First-principles data

With PET-MAD-S 1.6 (machine-learned potential), we obtain for MoTi (Pmm2, No. 25) a cell volume per atom of 16.2 Å^3/atom.
Calculations on Y2GeSiO7 (Cm) (-1% biaxial strain in the (001) plane) with GGA-PBEsol yield a cell volume per atom of 13.4 Å^3/atom.
Calculations on O2SnZn (P4mm, No. 99) (under 4 GPa pressure) with SevenNet-l3i5+D3(BJ) (machine-learned potential) yield a cell volume per atom of 14.0 Å^3/atom.
Calculations on CBTSe (Ama2, No. 40) ((001) biaxial strain, ε = -1%) with MACE-MPA-0 (machine-learned potential) yield a cell volume per atom of 27.0 Å^3/atom. As measured, unstrained BaCu2SnSe4 (Ama2) has a volume of 26.37 Å³/atom (298 K, diffraction).
With GGA-PBEsol, we obtain for GeTaCSn (P3m1) (at 6 GPa) a cell volume per atom of 17.9 Å^3/atom.
With Stillinger-Weber (force field), we obtain for Hg4S3Te3Zn2 (P3m1, No. 156) a cell volume per atom of 26.7 Å^3/atom.
Calculations on AgCrSeTe (R3m, No. 160) (under 4 GPa pressure) with RPBE yield a cell volume per atom of 24.7 Å^3/atom.
Calculations on As4Cr3Ru (P2/m, No. 10) with GGA-PBEsol yield a cell volume per atom of 15.5 Å^3/atom.
With PBE+D3(BJ), we obtain for arsenic (C2/m, No. 12) a cell volume per atom of 19.5 Å^3/atom. In the lab, As (R-3m) shows a volume of 21.52 Å³/atom (299 K, diffraction).
With PBE+D3(BJ), we obtain for SSe3TiW (P3m1, No. 156) ((0001) biaxial strain, ε = -1.5%) a cell volume per atom of 19.3 Å^3/atom.
With GGA-PBEsol, we obtain for zinc blende aluminum antimonide a cell volume per atom of 29.1 Å^3/atom. As measured, AlSb (F-43m) has a volume of 28.86 Å³/atom (diffraction).
Calculations on AuCu3Sn4 (P2/m, No. 10) ((001) biaxial strain, ε = +1.5%) with GGA-PBEsol yield a cell volume per atom of 19.6 Å^3/atom.
Calculations on AlLaO6ScY (R3, No. 146) ((10-10) biaxial strain, ε = +0.8%) with PET-MAD-S 1.6 (machine-learned potential) yield a cell volume per atom of 11.9 Å^3/atom.
Calculations on BiSb3Se2Te4 (R3m) (-4.5% biaxial strain in the (0001) plane) with PBE+D3(BJ) yield a cell volume per atom of 28.8 Å^3/atom.
With LDA, we obtain for Ge2Si (P3m1, No. 156) a cell volume per atom of 21.6 Å^3/atom.
With GGA-PBEsol, we obtain for ordered Cd0.875Hg0.125S (Cm, No. 8) ((010) biaxial strain, ε = +1%) a cell volume per atom of 25.1 Å^3/atom.